Calculated properties

We ran r²SCAN on a neutral scandium-site vacancy (V<sub>Sc</sub>) in scandium nickel germanide (ScNiGe) in Pnma, #62 (scandium chemical potential at its upper limit) and found that its energy of formation is 3.73 eV.

When the (001) face of hafnium tantalum nitride (HfTa<sub>2</sub>N) in P4/nmm, #129 is calculated with the study of adsorption in HSE06 (starting from r2SCAN's structures), the adsorption energy E<sub>ads</sub> of H at the HSE06 level is 0.052 eV.

When magnesium cadmium selenide (MgCdSe<sub>2</sub>) in P-4m2, #115 is calculated with r2SCAN with spin-orbit coupling, the linear-in-k spin-splitting parameter of the conduction band edge from r²SCAN is 0.02 eV Å, the proportion of Rashba-type spin texture at the CB edge calculated with r²SCAN is 0.00 % and the ΔE<sub>valley</sub> (VBM, r2SCAN) is 0.000 meV.

We ran r²SCAN on orthorhombic LuFeO3 in Pnma and found that its maximum local magnetic moment is 3.80 μB, its μ<sub>0M</sub> is 0.00 T and its energy of the lowest non-ferromagnetic order relative to the ferromagnetic state is -270 meV per magnetic atom. In the lab, it shows a saturation magnetisation of 0.0119 T (orthorhombically distorted perovskite). In the lab, LuFeO3 (P63cm) shows an ordered moment of 2.84 μB (for Fe, 6 K, neutron diffraction).

We ran r²SCAN on mercury(I) tungstate in C2/c, #15 and found that its theoretical minimum direct band gap is 2.33 eV.

When Bi7WAs8S24 in P1 is calculated with r2SCAN+rVV10, the ΔE<sub>f</sub> is -0.25 eV per atom.

We ran r²SCAN on yttrium thorium nitride (YTh<sub>3</sub>N) in Pm-3m, #221 and found that its ΔE<sub>f</sub> is -0.66 eV per atom.

We ran r²SCAN on the orthorhombic NdPd2Si (011) surface in Pnma and found that its specific surface energy is 1.24 J/m^2.

We ran a hydrogen-like model (on r2SCAN's band mass) on interstitial Ga in Sc2In4O9 in P-3c1 (remark: a hydrogen-like estimate) and found that its donor ionization energy ΔE<sub>D</sub> from the conduction band edge is 0.02 eV.

When the Ce-Ni-Ga compound CeNi<sub>2</sub>Ga in Pmma, #51 is calculated with r2SCAN+rVV10, the maximum local magnetic moment is 0.56 μB, the μ<sub>0M</sub> is 0.11 T, the abs(P(E<sub>F</sub>)) is 28 % and the energy of the lowest non-ferromagnetic order relative to the ferromagnetic state is 6 meV per magnetic atom.

When ZrSiTe in P4/nmm is calculated with r2SCAN+rVV10, the modulus of rigidity (G) is 44 GPa and the Young's modulus (Y) is 103 GPa.

When barium vanadium oxide (Ba<sub>2</sub>VO<sub>4</sub>) in P2<sub>1</sub>/c, #14 is calculated with r²SCAN, the modulus of rigidity (G) is 33 GPa and the Young's modulus (Y) is 85 GPa.

We ran r2SCAN+rVV10 on the (11-21) face of scandium silicide (Sc<sub>3</sub>Si<sub>5</sub>) in P-62m, #189 and found that its specific surface energy is 1.31 J/m^2.

We ran r²SCAN on the (0001) face of BaGeTeO<sub>6</sub> in P312, #149 and found that its specific surface energy is 0.94 J/m^2.

We ran r²SCAN on the (211) face of Ti-Pt compound TiPt<sub>8</sub> in I4/mmm, #139 and found that its work function φ is 5.01 eV.

When the (123) face of Mg-Zn-Ga compound Mg<sub>3</sub>Zn<sub>3</sub>Ga<sub>8</sub> in Immm, #71 is calculated with r²SCAN, the work function φ is 4.15 eV.

We ran r2SCAN+rVV10 on the Gd-Ni-Al compound Gd<sub>2</sub>Ni<sub>2</sub>Al in Immm, #71 (remark: the magnetic order is undecided) and found that its magnetic moment is 0.00 μB per atom.

We ran HSE06 on Zn3MoN4 in Pmm2 and found that its ΔE<sub>f</sub> is -0.07 eV per atom.

When the Au-In-Al compound Au<sub>6</sub>InAl<sub>2</sub> in I4/mmm, #139 is calculated with r2SCAN+rVV10, the ΔE<sub>f</sub> is -0.24 eV per atom.

We ran r²SCAN on magnesium cadmium oxide (MgCd<sub>4</sub>O<sub>5</sub>) in P3m1, #156 and found that its ion-clamped dielectric constant (r²SCAN) is 6.12.

When Ga<sub>3</sub>Nb<sub>12</sub>SbO<sub>36</sub> in Cm, #8 is calculated with r2SCANh, the volume per atom is 12.4 Å3/atom.

We ran r²SCAN on the (011) surface of Zn2GeO4 in Pnma and found that its specific surface energy is 0.84 J/m^2.

We ran r2SCAN+rVV10 on the (102) face of mercury cadmium zinc sulfide (Hg<sub>2</sub>CdZnS<sub>4</sub>) in I-42m, #121 and found that its IE (semilocal DFT) is 5.98 eV and its electron affinity χ from a semilocal functional is 5.18 eV.

We ran RPBE on the (001) face of alpha-elemental uranium (remark: on (001)) and found that its RPBE activation energy for N<sub>2</sub>* dissociation is 0.57 eV and its RPBE energy of N<sub>2</sub> fragments coadsorbed on neighboring sites is -2.94 eV.

When the (001) surface of SrBi2 in P21/m is calculated with r²SCAN, the work function φ is 3.27 eV.

We ran HSE06 on lithium calcium phosphide (Li<sub>4</sub>Ca<sub>3</sub>P<sub>4</sub>) in Immm, #71 and found that its magnetic moment is 0.00 μB per atom.

We ran r2SCAN+rVV10 on RbIn in R-3m and found that its volume per atom is 52.2 Å3/atom.

We ran r2SCAN+rVV10 on ZnIn<sub>2</sub>SeS<sub>3</sub> in P1, #1 and found that its theoretical bandgap is 1.81 eV.

When SrMg9Pt2 in I41/amd is calculated with PBEsol, the bulk modulus is 50 GPa.

When lithium nickel oxide (LiNi<sub>3</sub>O<sub>4</sub>) in Pm-3m, #221 (ion: Cu, by: interstitial, directions: 1) is calculated with r2SCAN+U (on a learned potential's structures, which DFT didn't relax again where its forces were small, with any size correction from that potential's own relaxations) (remark: here with no correction for the supercell's size), the copper interstitial migration energy along the most favorable pathway is 2.126 eV.

We ran r²SCAN on YMn6Sn6 in P6/mmm (remark: the magnetic order is undecided) and found that its maximum local magnetic moment is 3.77 μB, its μ<sub>0M</sub> is 0.95 T, its abs(P(E<sub>F</sub>)) is 33 % and its energy of the lowest non-ferromagnetic order relative to the ferromagnetic state is 1 meV per magnetic atom. Experiment gives YMn6Sn6 (P6/mmm) an ordered moment of 2.26 μB (single crystal, for Mn, 3 K, saturation magnetization per Mn).

We ran HSEsol on scheelite-type zirconium orthogermanate and found that its magnetic moment is 0.00 μB per atom.